First-principles data

crystal; symmetry; system; theory; result; observed
tetragonal zirconium dihydride; -; under an applied pressure of 15 GPa; DFT-PBEsol; "a 3.448 Å; cell parameter along the c axis 4.113 Å; volumetric mass density 6.334 g cm⁻³; ⟨d_NN⟩ 2.007 Å; shortest Zr nearest-neighbour distance 2.007 Å; longest Zr–neighbour distance in the first coordination sphere 2.007 Å"; ZrH2 (I4/mmm) at ambient pressure: a = 3.495, c = 4.463 Å (diffraction), density 5.6 g/cm³ (298 K)
rhombohedral potassium niobate; R3m; under an applied pressure of 6 GPa; WC; volume per atom 12.4 Å³ per atom; KNbO3 (P4mm) at ambient pressure: volume 12.98 Å³/atom (diffraction)
C1 N2 Ti3; P-3m1; -; r2SCAN+D3(BJ); electronic DOS in a window of about ±0.2 eV centered on the Fermi energy 0.371 states/eV per atom; -
lanthanum fluorosulfide (LaSF); P4/nmm; (001) biaxial strain, ε_∥ = +3%, ε_⊥ = 0; DFT (LDA); calculated bandgap energy 1.44 eV; unstrained LaSF (P4/nmm): band gap 2.8 eV (optical absorption edge)